Pb2ScTaO6 in Amm2 / r2SCAN (remark: without LO-TO splitting) / highest phonon wavenumber at q = 0 (without LO–TO splitting): 750 cm^-1 [measured: Pb2ScTaO6 (Fm-3m): highest zone-centre phonon 823 cm⁻¹ (single crystal, Raman scattering)]
CdHgZnSe3 in P3m1 / MACE-MPA-0 (machine-learned potential) / ΔHf: -0.50 eV/atom
BiNaSe2 in R-3m, rhombohedral / MACE-MPA-0 (machine-learned potential) / atomic volume: 27.7 Å^3/atom
Cd5MgSe3Te3 in P3m1, trigonal / HSEsol / calculated band gap: 1.16 eV
Ag6CrO8Si in R3, rhombohedral / PBE / me*: 0.81 m_e
MgO3Ru in C2/c, monoclinic / r2SCAN+rVV10 (remark: doubtful: it includes the strain energy of another functional's geometry) / ΔHf: -1.82 eV/atom
Pb3SnTi2O9 in Pmm2 / r2SCAN / me*: 0.65 m_e
CoFeMn in P3m1, trigonal, ε_[11-20] = +0.8%, uniaxial / PBEsol / atomic volume: 10.1 Å^3/atom